{"compound": "β-MoB", "space_group": "Cmcm", "system": "biaxial ε_∥ = +2.4%, (100) plane", "method": "DFT-HSE06", "remark": "without LO-TO splitting", "highest phonon wavenumber at q = 0 (without LO–TO splitting) [cm-1]": 639}
{"compound": "tetragonal GaCu2BS4", "space_group": "I-4", "system": "uniaxial [100] strain of +4.5%", "method": "LC-ωPBE", "remark": "without LO-TO splitting", "highest phonon wavenumber at q = 0 (without LO–TO splitting) [cm-1]": 701}
{"compound": "trigonal Mg4HgCdS6", "space_group": "P3m1", "method": "PET-OMat-S (machine-learned potential)", "remark": "without LO-TO splitting", "highest phonon wavenumber at q = 0 (without LO–TO splitting) [cm-1]": 375}
{"compound": "CdZn3Hg2S5Se", "space_group": "Cm", "system": "+3.6% biaxial strain in the (001) plane", "method": "Stillinger-Weber (force field)", "remark": "without LO-TO splitting", "highest phonon wavenumber at q = 0 (without LO–TO splitting) [cm-1]": 443}
{"compound": "tetragonal PtSi", "space_group": "P4/nmm", "method": "DFT-r2SCAN", "remark": "without LO-TO splitting", "highest phonon wavenumber at q = 0 (without LO–TO splitting) [cm-1]": 394}
{"compound": "monoclinic Cd3S2Se", "space_group": "C2/c", "method": "PET-OMat-S (machine-learned potential)", "remark": "without LO-TO splitting", "highest phonon wavenumber at q = 0 (without LO–TO splitting) [cm-1]": 246}
{"compound": "tetragonal AlNi2W", "space_group": "P4/mmm", "method": "MACE-MPA-0 (machine-learned potential)", "remark": "without LO-TO splitting", "highest phonon wavenumber at q = 0 (without LO–TO splitting) [cm-1]": 286}
{"compound": "SrV2O6", "space_group": "C2/m", "system": "on the lattice of BaV2O6", "method": "DFT-HSE06", "remark": "without LO-TO splitting", "highest phonon wavenumber at q = 0 (without LO–TO splitting) [cm-1]": 1022}
{"compound": "CaF2", "space_group": "P-62m", "method": "DFT-r2SCAN", "remark": "without LO-TO splitting", "highest phonon wavenumber at q = 0 (without LO–TO splitting) [cm-1]": 434, "experiment": "CaF2 (fluorite, Fm-3m): highest zone-centre phonon 323 cm⁻¹ (single crystal, 300 K, Raman spectroscopy)"}
{"compound": "orthorhombic TiLi2Cs2Te4", "space_group": "C222", "method": "DFT-PBEsol", "remark": "without LO-TO splitting", "highest phonon wavenumber at q = 0 (without LO–TO splitting) [cm-1]": 363}
{"compound": "B2 CoAl", "space_group": "Pm-3m", "system": "+1.2% shear strain between [110] and [001]", "method": "HISS", "remark": "without LO-TO splitting", "highest phonon wavenumber at q = 0 (without LO–TO splitting) [cm-1]": 362}
{"compound": "tetragonal SnCdCu2Te4", "space_group": "I-42m", "system": "ε = +2.25% along [100], all other strain components zero", "method": "PET-MAD-S 1.6 (machine-learned potential)", "remark": "without LO-TO splitting", "highest phonon wavenumber at q = 0 (without LO–TO splitting) [cm-1]": 176, "experiment": "unstrained SnCdCu2Te4 (I-42m): highest zone-centre phonon 196 cm⁻¹ (powder, Raman)"}